We ran r²SCAN on the monoclinic Zr2Ti3Ge4 (010) surface (P21/c) (13.8 Å film) and found that its work function is 3.33 eV.
When Se substituting for As (next to 1 Al and 3 In) in monoclinic In2Al3As2Sb3 (Cm) (1 in 6) is calculated with r²SCAN, the substitution energy is 0.29 eV.
We ran r²SCAN on Si substituting for In in hexagonal Ni3In (P63/mmc) (1 in 6) (remark: doubtful) and found that its net spin moment of the cell is 3.817 μB.
When Fe substituting for Ga (site 1 of 3) in orthorhombic InGa2As3 (Pmm2) (1 in 8) is calculated with r²SCAN, the lattice constant a is 4.102 Å, the lattice constant b is 12.35 Å, the lattice constant c is 5.808 Å, the mean distance from the doped site to its 4 nearest neighbours is 2.449 Å and the change in volume per atom is -0.159 %.
We ran GGA-PBEsol on SC16 GaAs and found that its volume is 21.1 Å³ per atom. Experiment gives GaAs (F-43m) a volume of 22.59 Å³/atom (diffraction).
When rhombohedral BaZn2Al (R3m) is calculated with WC, the density of states within about 0.4 eV of the Fermi level is 0.630 states/eV per atom.
When Sb substituting for Pb in monoclinic MgPbSn2Te4 (P2/m) (1 in 4) is calculated with N12 (remark: doubtful: it includes the strain energy of another functional's geometry), the substitution energy is 0.82 eV.
When P substituting for As in tetragonal VPd5As (P4/mmm) (1 in 4) is calculated with HSE (remark: doubtful: the cells may be in different spin or electronic states, so their differences needn't come from the stated change), the density of states within about 0.4 eV of the Fermi level is 0.272 states/eV per atom, the spin polarisation near the Fermi level is 40.04 %, the net spin moment of the cell is 8.841 μB and the largest spin moment on one atom is 2.196 μB.
When a neutral Ni vacancy in orthorhombic Fe5Pt2Ni (Pbam) (32-atom cell, from the pure elements) is calculated with BEEF-vdW (remark: doubtful: it includes the strain energy of another functional's geometry), the defect formation energy is 1.68 eV.
When the tetragonal VRh3Ga2 (110) surface (P4/mmm) (4.0 Å film) is calculated with HSE, the density of states within about 0.2 eV of the Fermi level is 0.711 states/eV per atom.
We ran PET-OMAD-S (machine-learned potential) on orthorhombic Ti4Pd2SiGe3 (Amm2) and found that its bulk modulus is 142 GPa.
We ran PET-MAD-S 1.6+D3(BJ) (machine-learned potential) on a neutral Zr vacancy in orthorhombic ScAgZrSe4 (Imma) (28-atom cell, from the pure elements) and found that its defect formation energy is 7.68 eV.
When a neutral Mo-on-Ta antisite in Ta2Mo3 (I4/mmm) (25-atom cell) is calculated with GGA-PBEsol, the density of states within about 0.4 eV of the Fermi level is 0.514 states/eV per atom.
When the (10-10) surface of La2Pd4InAl (P-3m1) (11.7 Å film) is calculated with r2SCAN+rVV10, the work function is 3.37 eV.
We ran GGA-PBEsol on Sr6Sb3O2 (I4/mmm) (remark: without LO-TO splitting) and found that its top optical phonon is 330 cm⁻¹.
When the tetragonal VO2 (101) surface (I4/m) (8.1 Å film) is calculated with HSE (remark: doubtful), the ionization potential is 6.03 eV.
We ran PBEsol+DMFT on tetragonal Co2NiAl (I-4m2) and found that its largest lasting moment of a d shell in the paramagnet is 0.869 μB, its largest instantaneous moment of a d shell is 1.589 μB and its mass enhancement of the quasiparticles is 2.185.
When the rhombohedral NiAgCu4Al2 (11-20) surface (R3m) (8.3 Å film) is calculated with r2SCAN+rVV10 (remark: doubtful), the density of states within about 0.2 eV of the Fermi level is 0.382 states/eV per atom.
When tetragonal RbAgBr3 (I4/m) is calculated with GGA-PBEsol, the lattice constant a is 7.490 Å and the lattice constant c is 10.68 Å.
We ran mBEEF on H substituting for N (site 2 of 3) in TiNb2N3 (P-6m2) (16.7% H) and found that its density of states within about 0.4 eV of the Fermi level is 0.374 states/eV per atom.
We ran GGA-PBEsol on rhombohedral In2Ga2Al3N7 (R3m) and found that its elastic constant C13 is 88.49 GPa, its elastic constant C33 is 374.7 GPa, its elastic constant C44 is 70.48 GPa, its Poisson's ratio (Hill average) is 0.286 and its Vickers hardness (empirical estimate) is 13.01 GPa.
When hexagonal Ti2GeN (P63/mmc) is calculated with optB86b-vdW, the density of states within about 0.4 eV of the Fermi level is 0.555 states/eV per atom.
When Au substituting for Si in orthorhombic MgSiN2 (Pna21) (25% Au) is calculated with GGA-PBEsol (remark: doubtful: the cells may differ in a second way, such as a distortion that only some of them made, so their differences needn't come from the stated change), the net spin moment of the cell is 0.276 μB and the largest spin moment on one atom is 0.059 μB.
When a neutral Pd vacancy (12-fold site) in ScPd5Si (P4/mmm) (28-atom cell, from the pure elements) is calculated with N12 (remark: doubtful: it includes the strain energy of another functional's geometry), the defect formation energy is 2.34 eV.